DFT results

Crystal	Symmetry	Case	Theory	Remark	Result	experimental value
hexagonal ScCuSn	P6₃mc, no. 186	on the lattice of ScPtSn	LDA	-	calculated E_gap 0.00 eV	-
rhombohedral ordered In₀.₅Ga₀.₅S₀.₅Se₀.₅	R3m, no. 160	-1% biaxial strain in the (0001) plane	vdW-DF-cx	-	strain-induced change in total energy 1.369 meV per atom; ⟨σ∥⟩ (tension positive) -0.958 GPa	-
tetragonal Hf₂Mo	I4/mmm, no. 139	-	r2SCAN+SOC	-	density of electronic states g(E) within roughly 0.2 eV on either side of the Fermi level 1.294 states/eV per atom; mean Fermi velocity ⟨vF⟩ 3.440 10⁵ m/s	-
rhombohedral AlGaSnI₆	R3, no. 146	-	PBE0	-	calculated E_gap 3.55 eV	-
monoclinic YVOSe₂	C2/m, no. 12	at 2.5 GPa	HSE06	-	mean atomic volume 17.4 A^3/atom	-
rhombohedral Pb₃Mg₂S₅	R3̄m, no. 166	-	PBEsol	-	CBM effective mass 0.30 m_0	-
hexagonal RuCu₃	P6̄m2, no. 187	-	HSE06	doubtful	mean Fermi velocity ⟨vF⟩ 6.063 10⁵ m/s	-
rhombohedral RbBrF₆	R3̄m, no. 166	-	LDA	-	ΔHf -2.00 eV per atom	-
trigonal Ni₈Li₃Cu	P3̄m1, no. 164	-	r2SCAN+rVV10	-	ΔHf 0.06 eV per atom	-
monoclinic C₆Br₄O₆Ru₂	C2/m, no. 12	-	PET-OMat-S+D3(BJ) (machine-learned potential)	without LO-TO splitting	ω_max(Γ) 2127 cm⁻¹	-
triclinic Cu₂ZnGeTe₃Se	P1, no. 1	-	SevenNet-l3i5 (machine-learned potential)	-	mean atomic volume 26.5 A^3/atom	-
monoclinic MoF₅	C2/c, no. 15	-	PBEsol+DMFT	-	calculated E_gap 0.45 eV	-
InSbSSe2	P3m1	+4.5% shear strain between [11-20] and [1-100]	PET-OMAD-S+D3(BJ) (machine-learned potential)	-	min. optical phonon freq. at Γ (imag. as negative) 44.27 cm⁻¹	-
cubic ZrFe₄Au	F4̄3m, no. 216	-1.5% biaxial strain in the (001) plane	EAM (force field)	-	mean atomic volume 13.2 A^3/atom	-
RbAg2H2F	I4/mmm	-	DD-RSH-CAM	-	calculated lowest direct bandgap 2.712 eV	-
BeNaAgSiSe4	I-4	-2.4% uniaxial strain along [110]	r²SCAN	-	cell parameter along the c axis 9.807 Å; D_calc 4.390 g cm⁻³; ⟨dNN⟩ 2.361 Å; minimum first-shell coordination distance d_min of Ag 2.699 Å; longest Ag bond length in the first coordination shell 2.763 Å; avg. transverse strain εT 1.077 %	-
Ruddlesden-Popper K₃Zn₂F₇	-	-	r²SCAN	-	static relative permittivity 7.5	-
Sc3BiSe4Te2	Cm	-	LDA	-	mean atomic volume 25.7 A^3/atom	-
tetragonal BaZn₃Al₄	P4/mmm, no. 123	-	PBEsol	-	elastic constant C33 123.5 GPa; elastic constant C44 45.63 GPa; ν (Hill average) 0.246; aggregate compressional wave velocity VP 5.011 km s⁻¹; transverse wave speed cT in a polycrystalline solid 2.907 km s⁻¹; elastic Debye temperature θD 355.4 K	-
β-Sn	I4₁/amd, no. 141	-3.6% uniaxial strain along [100]	PET-OMat-S (machine-learned potential)	-	min. optical phonon freq. at Γ (imag. as negative) 54.92 cm⁻¹	-
MgZnO2	Pmmn	at 12 GPa	r²SCAN	-	mean atomic volume 9.0 A^3/atom	-
monoclinic Li₂TlInI₄	P2/m, no. 10	-	HSE06	-	calculated lowest direct bandgap 3.115 eV	-
trigonal NaPbIrH₆	P3m1, no. 156	-	LDA	-	static relative permittivity 26.3	-
rhombohedral Bi₂S₃	R3̄c, no. 167	-	MACE-MPA-0+D3(BJ) (machine-learned potential)	-	mean atomic volume 27.1 A^3/atom	Bi2S3 (Pnma): volume 25.11 Å³/atom (diffraction)